First-principles data

With DFT (PBEsol), we obtain for NiFe2Se4 (C2/m) a magnetic moment of 0.2 μB per atom.
With r2SCAN+SOC, we obtain for a neutral Hf vacancy in Hf2TiTaN (P4/mmm) (40-atom cell) a density of states within about 0.4 eV of the Fermi level of 0.746 states/eV per atom.
Calculations on an ultrathin sheet of AsP (R-3m) (2-layer) with HSEsol yield a calculated smallest direct gap of 2.341 eV. Experimentally, bulk P0.5As0.5 (alloy, Cmce) has a band gap of 0.26 eV (absorption edge from polarised infrared reflection).
Calculations on a neutral vacant Y site (site 1 of 2) in CaY2ZrP4 (P2/m) (supercell of 32 atoms) with HSE06 hybrid DFT yield a density of states within about 0.4 eV of the Fermi level of 0.259 states/eV per atom.
With HSE06 hybrid DFT, we obtain for ZrTiNi2Ge2 (R3m) a calculated band gap of 0.8 eV.
Calculations on Se replacing P in GaAl3PSb3 (Amm2) (dopant: Se, 25%) with HSE06 hybrid DFT yield a calculated widest gap near the Fermi level of 0.613 eV and a calculated gap between filled and empty levels of 0.000 eV.
With MACE-MPA-0 (machine-learned potential), we obtain for Cl substituting for S (site 1 of 2) in CdS (Pmmn) (1 in 12) a substitution energy of 0.0 eV.
With r2SCAN+SOC, we obtain for the (110) surface of MgIrZn (I4mm) (8.9 Å film) a calculated band gap of 0.0 eV.
Calculations on HgZn3S3Te (Cm) with r2SCAN meta-GGA yield a calculated band gap of 0.0 eV.
With DFT (PBEsol), we obtain for Ni replacing Au in L12 Au3Cu (1 out of 24) a density of states within about 0.4 eV of the Fermi level of 0.315 states/eV per atom.
Calculations on Nb replacing Ta in TaV2Si6 (C222) (1 out of 4) with HSE06 hybrid DFT yield a density of states within about 0.4 eV of the Fermi level of 0.288 states/eV per atom.
With DFT (PBEsol), we obtain for Rh3Pt (P6_3/mmc) a density of states within about 0.4 eV of the Fermi level of 1.759 states/eV per atom.
Calculations on Nb substituting for Mg (site 2 of 2) in Mg2SiO4 (P-3m1) (1 in 12) with r2SCAN meta-GGA yield a net spin moment of the cell of 3 μB and a largest spin moment on one atom of 1.706 μB.
Calculations on BaCrS2 (P4/nmm) with r2SCAN meta-GGA yield a density of states within about 0.2 eV of the Fermi level of 0.123 states/eV per atom, a spin polarisation near the Fermi level of 97.02 % and a largest spin moment on one atom of 3.626 μB.
Calculations on F replacing N (site 1 of 3) in Hf6VCN6 (I4/mmm) (dopant: F, 8.33%) with r2SCAN meta-GGA yield a lattice constant a of 3.140 Å, a lattice constant c of 33.36 Å, a mean distance from the doped site to its 6 nearest neighbours of 2.506 Å and a change in volume per atom of 3.518 %.
Calculations on a neutral vacant Mg site in Mg2MnSe3 (Cm) (supercell of 30 atoms) with BLYP (remark: not the ground state) yield a net spin moment of the cell of 23 μB and a largest spin moment on one atom of 4.424 μB.
With SCAN+rVV10, we obtain for Ga5AlP4As2 (Cm) (remark: doubtful: it includes the strain energy of another functional's geometry) a formation energy of -0.5 eV per atom.
Calculations on an ultrathin sheet of TiS3 (titanium trisulfide) (Cmcm) (2-layer) with HLE17 yield a calculated band gap of 0.6 eV. In experiments on bulk TiS3 (P21/m), the band gap is 1.07 eV (optical absorption).
Calculations on P replacing O (site 1 of 2) in Rh2O3(II)-type alumina (1 out of 24) with DFT-LDA yield a net spin moment of the cell of 1 μB and a largest spin moment on one atom of 0.290 μB.
Calculations on La4Fe2AlGaC2 (I4/mmm) with rMS-RPBEl (remark: doubtful) yield a volume of 22 Å³ per atom.
Calculations on Ba3MgO (Pm-3m) with rev-vdW-DF2 yield a density of states within about 0.4 eV of the Fermi level of 0.857 states/eV per atom.
With DD-PBE0, we obtain for a neutral Zr vacancy (site 1 of 2) in ZrS2 (C2/m) (36-atom cell) a calculated widest gap near the Fermi level of 1.905 eV and a calculated gap between filled and empty levels of 1.905 eV. In the lab, undoped ZrS2 (phase not stated) shows a band gap of 1.68 eV (single crystal, 298 K, indirect, E perpendicular to c, optical transmission).
Calculations on a neutral vacant La site (next to 14 Ga and 2 Mg) in Mg2La3Ga9 (C2/m) (28-site supercell, all Δμ = 0 relative to the elemental phases) with optPBE-vdW (remark: doubtful: it includes the strain energy of another functional's geometry) yield a formation energy of 2.5 eV.
With vdW-DF3-opt1, we obtain for a sheet of ZrGeSSe3 (Cmc21) (2 layers) a calculated band gap of 0.9 eV.